Computed values

Ga2CuAsTe2 (space group Cm, no. 8) by HSE06 -> theoretical minimum direct band gap 0.96 eV, theoretical E_g^SOC 0.80 eV
AlLiTeSe (space group Pna21, no. 33) by HSE06+D3 -> theoretical minimum direct band gap 3.72 eV, theoretical E_g^SOC 3.38 eV, ρ 4.00 g/cc, energy relative to competing phases 7 meV/atom
gamma-Mg2GeO4 by HSE06 -> theoretical minimum direct band gap 5.25 eV, ρ 4.39 g/cc, energy relative to competing phases -14 meV/atom [experiment: density = 4.389 g/cm³ (spinel, single crystal, 298 K); Mg2GeO4 (spinel, Fd-3m): optical gap = 5.1 eV (film, spectroscopic ellipsometry)]
HgErRbTe3 (space group Cmcm, no. 63) by HSE06 (remark: 4f levels left out) -> theoretical minimum direct band gap 1.63 eV, theoretical E_g^SOC 1.41 eV
Ti8Gd7O26 (space group P1, no. 1) by r2SCAN+U -> theoretical minimum direct band gap 1.32 eV, theoretical E_g^SOC 1.32 eV
La12In20O47S (space group P1) by HSE06 -> theoretical minimum direct band gap 3.22 eV, theoretical E_g^SOC 3.21 eV, ρ 6.55 g/cc, energy relative to competing phases 46 meV/atom
CuAu-I Ga0.5Al0.5As by HSE06 -> theoretical minimum direct band gap 1.91 eV, theoretical E_g^SOC 1.73 eV
AgDyTe2 (space group P-421m, no. 113) by HSE06 (remark: 4f levels left out) -> theoretical minimum direct band gap 1.47 eV, theoretical E_g^SOC 1.38 eV
SnB2O3F2 (space group P31m) by HSE06 -> theoretical minimum direct band gap 6.01 eV, theoretical E_g^SOC 5.75 eV [experiment: band gap = 5.1 eV (powder, UV-vis reflectance)]
BiGa2Se4 (space group P4/nnc) by HSE06 -> theoretical minimum direct band gap 2.86 eV
ordered Mg0.5Zn0.5O (space group P3m1, no. 156) by HSE06 -> theoretical minimum direct band gap 3.53 eV, ρ 4.26 g/cc, energy relative to competing phases 42 meV/atom [experiment: Mg0.5Zn0.5O (alloy, P63mc): band gap = 4.5 eV (film)]
BeZn4S5 (space group I-4, no. 82) by HSE06 -> theoretical minimum direct band gap 3.94 eV
ZnMg2P2 (space group P3m1, no. 156) by HSE06 -> theoretical minimum direct band gap 2.24 eV
Ba3SnO5 (space group I4/mcm) by HSE06 -> theoretical minimum direct band gap 2.97 eV, theoretical E_g^SOC 2.95 eV, ρ 6.10 g/cc, energy relative to competing phases 104 meV/atom
Nb3ScO9 (space group C2/c, no. 15) by HSE06 -> theoretical minimum direct band gap 5.20 eV
LaGeBO5 stillwellite (space group P31, no. 144) by HSE06 -> theoretical minimum direct band gap 6.09 eV, theoretical E_g^SOC 6.07 eV